Computed values

crystal & symmetry & case & measured & theory & remark & result \\
\hline
VCoSi & No. 186 & - & VCoSi (Pnma): volume = 12.23 Å³/atom (293 K, diffraction) & DFT-PBEsol & - & volume per atom 11.9 Å3/atom \\
Pb$_7$S$_4$Se$_3$ & No. 12 & Se-site P (site 2 of 2), 1 out of 9 & - & DFT-r2SCAN & - & unit-cell edge length a 7.403 Å; unit-cell parameter b 4.249 Å; cell length c 24.66 Å; mean dopant–neighbour distance over the 6 closest atoms 2.909 Å; volume change per atom -0.937 % \\
rock-salt GaP & Fm-3m & neutral P-on-Ga antisite, 32-atom cell, Ga-rich & - & DFT-r2SCAN & - & formation energy E$_f$ 0.51 eV \\
CdTe (001) surface & No. 59 & 13.8 Å thin film & - & r2SCAN+SOC & doubtful: it includes the strain energy of another functional's geometry & surface energy σ 0.44 J m⁻² \\
YRu$_2$CP & No. 63 & - & - & optPBE-vdW & - & mean density of states in a window of roughly ±0.4 eV centred on E$_F$ 0.387 states/eV per atom \\
Ba$_5$Mg$_4$Ga (101) surface & No. 123 & 8.1 Å thin film & - & PET-OMAD-S (machine-learned potential) & - & surface energy σ 0.34 J m⁻² \\
FeIr$_2$Pd (11$\bar{2}$0) surface & No. 160 & 5.4 Å thin film & - & HISS & - & calculated band gap 0.00 eV \\
Mn$_3$P (100) surface & No. 82 & 8.8 Å thin film & - & DFT-HSE06 & - & net magnetization 2.42 μ_B/atom \\
Ag5Cu2 & R-3m & (11-20) surface, 5.6 Å film & - & EAM (force field) & - & surface energy σ 1.16 J m⁻² \\
Rb$_3$NaBe$_2$F$_8$ & No. 164 & neutral vacant Rb site (12-fold site), 28-atom host supercell & - & r2SCAN+D4 & - & total spin magnetic moment of the cell 1 μB; largest local magnetic moment (spin contribution) 0.187 μB \\
BaFe$_2$H$_6$ (10$\bar{1}$1) surface & No. 191 & 6.2 Å thin film & - & DFT-r2SCAN & - & distance between the top and bottom atomic planes of the slab 5.066 Å; min. internuclear distance 1.643 Å \\
RuIrCu$_2$Al$_8$ & No. 89 & - & - & DFT-r2SCAN & - & mean density of states in a window of roughly ±0.4 eV centred on E$_F$ 0.399 states/eV per atom \\